Simulation summary

Q: What does r2SCAN+D3(BJ) give for ordered SnS₁.₅Te₀.₅ (P1, triclinic)?
A: The density of states within about 0.4 eV of the Fermi energy is 0.149 states/eV per atom.

Q: What does HSE give for the (112̄0) face of KCrO₂ (potassium chromite) (P6₃/mmc, hexagonal) (slab thickness = 7.6 Å) (remark: not the ground state)?
A: The calculated band gap E_g is 2.0 eV.

Q: What does GGA-PBEsol give for Ti4MoIr5 (P4/mmm)?
A: The C33 is 388.2 GPa, the C44 is 95.03 GPa, the isotropic Poisson ratio (VRH) is 0.340, the isotropic aggregate V_P is 5.248 km s⁻¹, the transverse sound velocity v_t of the polycrystalline aggregate is 2.586 km s⁻¹ and the elastic Debye temperature θ_D is 353.8 K.

Task: estimate the r²SCAN result for L12 AuAg₃.
Answer: density of states within about 0.4 eV of the Fermi energy 0.253 states/eV per atom

Task: estimate the N12 result for a ZnCd₂PbSe₄(010) slab (Cm, monoclinic) (slab thickness = 8.5 Å).
Answer: E_vac − E_VBM 5.0 eV

Q: What does r²SCAN give for a neutral H interstitial in Y4N2STe2 (C2/m) (27-atom cell, from the pure elements)?
A: The formation energy E_f is 0.4 eV.

Task: estimate the HSE result for an ordered Hf₀.₅Zr₀.₅As₀.₅P₀.₅(112̄0) slab (P3̄m1, trigonal) (slab thickness = 7.4 Å) (remark: doubtful: it includes the strain energy of another functional's geometry).
Answer: surface energy 1.8 J/m^2

Task: estimate the GGA-PBEsol result for a NiTi₄Ge₃(100) slab (I4/mcm, tetragonal) (slab thickness = 9.7 Å).
Answer: vacuum work function 3.9 eV

Q: What does BEEF-vdW give for Sb substituting for Sn in ScZr3Sn2 (P-4m2) (1 in 8)?
A: The density of states within about 0.4 eV of the Fermi energy is 0.901 states/eV per atom.

Q: What does vdW-DF3-opt2 give for Si substituting for Ga in Zr2InGa2 (P4/mbm) (25% Si)?
A: The density of states within about 0.4 eV of the Fermi energy is 0.592 states/eV per atom.

Task: estimate the r²SCAN result for a neutral missing rhodium atom in Cu₅Rh (R32, rhombohedral) (simulation box of 24 atoms).
Answer: mean outward NN displacement Δr around the defect -0.041 Å and maximum host-atom displacement Δr_max 0.052 Å

Experimentally, undoped AgCuS (room-temperature orthorhombic (beta), Cmc21) has a band gap of 1.25 eV (powder, 300 K, diffuse reflectance).
Q: What does M05-2X give for selenium at the sulfur position in AgCuS (copper silver sulfide) (Cmcm, orthorhombic) (substitution level 1/8)?
A: The calculated max. energy gap near E_F is 3.725 eV and the calculated energy separation between the highest filled and lowest empty states is 3.725 eV.